Calculations on the (100) surface of Rb3AuSn4 [Pmmn] (14.1 Å film) with LDA yield a CBM depth below vacuum of 2.40 eV.
With HSE, we obtain for neutral antisite W on the Zr sublattice in orthorhombic ZrW2O8 [Pmn2_1, #31] (44-atom host supercell) a calculated largest spacing between adjacent energy levels near the Fermi level of 3.018 eV, a calculated occupied-unoccupied gap of 1.307 eV, a total spin moment m_s of the cell of 2 Bohr magnetons and a largest single-site spin moment (m_max) of 0.955 Bohr magnetons. Experimentally, undoped ZrW2O8 (P213) has a band gap of 4.0 eV.
With r²SCAN, we obtain for a neutral N interstitial defect in orthorhombic Nb7Mo5 [Cmmm, #65] (supercell of 24 atoms, under molybdenum-rich conditions) a defect formation enthalpy ΔH_f of -1.90 eV.
Calculations on In4GaAs5 [I-4m2] with GGA-PBEsol yield a bulk modulus of 58 GPa.
With r²SCAN, we obtain for Pd substituting for Ni in Zr2NiGe2 [C2/m] (1 in 6) an electronic density of states near the Fermi level (within about 0.4 eV) of 0.489 states/eV per atom.
With HSE, we obtain for a Sr atom occupying a Ba lattice site (11-fold site) in triclinic Ba2PN3 [P-1, #2] (1/12 substitution) an energy of substitution of -0.17 eV.
Calculations on rhombohedral Ca2ZrPbO6 [R3, #146] with HSE yield a mean atomic volume of 13.6 A^3/atom.
With AM05, we obtain for hexagonal ScInS2 (11-20) [P6_3/mmc, #194] (slab thickness = 9.2 Å) (remark: doubtful: it includes the strain energy of another functional's geometry) a γ_surf of 0.61 J m-2.
With HISS, we obtain for a 2D sheet of monoclinic ordered W0.6Mo0.4S1.2Se0.8 [Cm, #8] (layer count 2) a CBM depth below vacuum of 3.97 eV.
With GGA-PBEsol, we obtain for a (11-20) surface slab of ScCuO2 (thickness ~10 Å, Y replacing the outermost Sc atoms) an average nearest-neighbor distance of 1.869 angstrom, a thickness t measured between outermost atomic centres of 8.033 angstrom and a distance from a substituent to the closest unsubstituted atom of the slab of 2.129 angstrom.
With r²SCAN, we obtain for a sheet of ZrTiSe2Te2 a cell length a of 3.777 angstrom, a lattice parameter b of 6.600 angstrom and a thickness t measured between outermost atomic centres of 3.571 angstrom.
With HISS, we obtain for a (0001) surface slab of Ir2In3 (thickness ~11 Å, Cd replacing the outermost In atoms) a work function of 3.68 eV.